DFT results

DFT (PBEsol) gives Ba3V2O7 (I4/mmm) (collinear AFM, moments changing sign from one (100) plane to the next) a volume per atom of 13 Å³/atom.
DFT (PBEsol) predicts that Fe2CoPt8 (C2/m) has a mean bond length between the Pt site and its 12 nearest neighbours of 2.728 Å.
rVV10 predicts that Ge2Sn3ZnO6 (P4mm) (at 1 GPa) has a calculated E_g of 1.1 eV.
DFT (PBEsol) predicts that InAlTe2 (I4/mcm) (starting from the I4/mcm structure) has a reflectance (589 nm) of 48.17 %, a refractive index at 589 nm of 5.170, an imaginary refractive index (589 nm) of 1.355, a refractive index at 193 nm of 1.030 and an imaginary refractive index (193 nm) of 2.371.
HSE06+D3 predicts that CO2 (Pbcn) has a calculated direct gap E_g,dir of 8.348 eV.
As measured, C6Cl4O2 (P21/c) has a = 8.575, b = 5.69, c = 8.7 Å (single crystal, 100 K, single-crystal X-ray diffraction, on the paper's own axes). HSE06+D3 predicts that chloranil (C6Cl4O2) ((001) biaxial strain, ε = +4.5%) has a lattice parameter a of 9.088 Å, a b-axis length of 6.101 Å, a lattice parameter c of 8.449 Å, a crystal density of 1.830 g/cm^3, a mean nearest-neighbor separation of 1.413 Å and a min. Cl–1NN distance of 1.685 Å.
DFT (PBEsol) gives AgCu2Al3In (Amm2) a volume per atom of 16 Å³/atom.
DFT (PBEsol) predicts that Mg2HgCdSe4 (P3m1) has a direction-averaged hole mass m_h (harmonic mean) of 0.219 m0, a Hill shear modulus of 14.11 GPa, a polycrystalline Young's modulus (Hill) of 38.65 GPa, an elastic modulus C11 of 70.42 GPa and an elastic modulus C12 of 43.09 GPa.
evGW@r2SCAN gives ZnSnAsP (I212121) (under uniaxial strain of +3.6% in the [100] direction) a calculated E_g of 1.0 eV.
DFT (PBEsol) predicts that Hf6C (P-31m) has an enthalpy of formation of -0.2 eV/atom.
Experimentally, Ag2ZnSiS4 (monoclinic, Pc) has a band gap of 3.28 eV (direct). DFT (PBEsol) gives kesterite Ag2ZnSiS4 a calculated direct gap E_g,dir of 1.677 eV.
DFT (PBEsol) predicts that SrAsP2 (P-1) (remark: doubtful) has an average high-frequency dielectric constant of 12.80 and a directionally averaged long-wavelength refractive index of 3.577.
HISS predicts that Mn7CuO8 (P4/mmm) (lattice parameters set to Mg7CuO8 values) has a total magnetic moment per atom of 2.1 μ_B/atom.
DFT (LDA) gives BaPb3 (Pm-3m) a volume per atom of 31 Å³/atom.
DFT (r2SCAN) gives BaZn3Si (P4/nmm) an electronic DOS in a window of about ±0.2 eV centered on the Fermi energy of 0.385 states/eV per atom.
TM predicts that Co3Pt4Cu5 (P3m1) (on the lattice of Co3Ag4Cu5) has a total magnetic moment per atom of 0.5 μ_B/atom.